- SnTl$_2$Cl$_6$ [Fm-3m, cubic], (001) in-plane biaxial strain of +1.5%, no out-of-plane cell relaxation: PBEsol lowest Γ-point phonon frequency excluding acoustic modes (imaginary reported as negative) -36.30 cm^-1, average high-frequency dielectric constant 3.924, zero-frequency electronic refractive index (directional average) 1.981; vs experimental value: unstrained SnTl2Cl6 (Fm-3m): refractive index = 1.886 (powder, at 589 nm, grain immersion in white light)
- In$_2$Cr$_5$Ti [P-4m2, tetragonal]: PET-OMat-S (machine-learned potential) lowest Γ-point phonon frequency excluding acoustic modes (imaginary reported as negative) 75.67 cm^-1